When a Zn-for-In substitution (ZnIn) in β-W-type Nb3In (1 in 8) is calculated with PBEsol, the lattice constant a is 5.239 Å, the mean distance from the doped site to its 12 nearest neighbours is 2.866 Å and the change in volume per atom is -0.999 %.
We ran PBE on an In-for-Sn substitution (InSn) (site 1 of 2) in MgZnSn4O10 in Amm2, #38 (1 in 12) and found that its lattice constant a is 10.32 Å, its lattice constant b is 4.016 Å, its lattice constant c is 10.50 Å, its mean distance from the doped site to its 6 nearest neighbours is 2.189 Å and its change in volume per atom is 0.331 %.
When a Sb-for-Te substitution (SbTe) (site 2 of 3) in Mo2SeTe3 in P3m1, #156 (8.33% Sb) is calculated with rVV10, the lattice constant a is 3.550 Å, the lattice constant c is 13.75 Å, the mean distance from the doped site to its 3 nearest neighbours is 2.820 Å and the change in volume per atom is -0.692 %.
When an In-for-Mg substitution (InMg) in orthorhombic MgGeN2 (1 in 8) is calculated with LDA, the lattice constant a is 5.503 Å, the lattice constant b is 6.605 Å, the lattice constant c is 5.198 Å, the mean distance from the doped site to its 4 nearest neighbours is 2.179 Å and the change in volume per atom is 2.650 %.
We ran PBE on ScInAlN3 in P3m1, #156 and found that its lattice constant a is 3.147 Å and its lattice constant c is 7.675 Å.
We ran PBEsol on Y2ScAlN4 in P2/m, #10 and found that its lattice constant a is 5.619 Å, its lattice constant b is 3.241 Å and its lattice constant c is 5.659 Å.
We ran LDA on InGa3N2As2 in Amm2, #38 and found that its lattice constant a is 3.698 Å, its lattice constant b is 7.073 Å and its lattice constant c is 10.46 Å.
We ran LDA on a Zn-for-Co substitution (ZnCo) in Co2NiSi6 in P-3m1, #164 (1 in 8) and found that its lattice constant a is 3.772 Å, its lattice constant c is 9.221 Å, its mean distance from the doped site to its 8 nearest neighbours is 2.420 Å and its change in volume per atom is 1.781 %.
Experiment gives BiSe (P-3m1) a = 4.206, c = 22.892 Å (trigonal layered, 300 K, synchrotron powder XRD). When nevskite (BiSe) in P-3m1 is calculated with PBE+D3(BJ), the lattice constant a is 4.221 Å and the lattice constant c is 22.65 Å.
We ran PBE on NaCuCl2 in P3m1, #156 and found that its lattice constant a is 4.050 Å, its lattice constant c is 6.846 Å, its density is 2.688 g/cm³, its mean distance to the nearest neighbour is 2.428 Å and its shortest distance between two atoms is 2.339 Å.
We ran PBEsol on HfZr5N6 in C2/m, #12 and found that its lattice constant a is 16.70 Å, its lattice constant b is 3.213 Å and its lattice constant c is 5.563 Å.
When a Ta-for-Ti substitution (TaTi) (site 2 of 2) in ZrTi3O8 in C222, #21 (16.7% Ta) is calculated with PBE, the lattice constant a is 5.505 Å, the lattice constant b is 9.988 Å, the lattice constant c is 5.514 Å, the mean distance from the doped site to its 6 nearest neighbours is 1.991 Å and the change in volume per atom is 1.978 %.
In experiments on Cd2SnO4 (Pbam), a = 5.546, b = 9.888, c = 3.193 Å (diffraction, on the paper's own axes). We ran PBEsol on Cd2SnO4 in Pbam and found that its lattice constant a is 5.564 Å, its lattice constant b is 9.923 Å, its lattice constant c is 3.194 Å, its density is 7.676 g/cm³, its mean distance to the nearest neighbour is 2.128 Å and its shortest distance between two atoms is 2.057 Å.
When N substituting for O (site 3 of 3) in KLaTi2O6 in Amm2 (1 in 18) is calculated with PBE, the lattice constant a is 7.913 Å, the lattice constant b is 5.596 Å, the lattice constant c is 5.605 Å, the mean distance from the doped site to its 2 nearest neighbours is 1.970 Å and the change in volume per atom is 0.834 %.
Experiment gives Na4SnS4 (P-421c) a = 7.842 Å (single crystal, 296 K, single-crystal X-ray diffraction) and a density of 2.64 g/cm³ (tetragonal, experimental density). We ran PBE on Na4SnS4 in P-421c and found that its lattice constant a is 7.940 Å, its lattice constant c is 6.996 Å, its density is 2.552 g/cm³, its mean distance to the nearest neighbour is 2.601 Å and its shortest distance between two atoms is 2.429 Å.
When Al substituting for Zn in MgZnSiO4 in I212121 (1 in 4) is calculated with PBEsol, the lattice constant a is 6.530 Å, the lattice constant b is 6.837 Å, the lattice constant c is 7.145 Å, the mean distance from the doped site to its 4 nearest neighbours is 1.794 Å and the change in volume per atom is 0.528 %.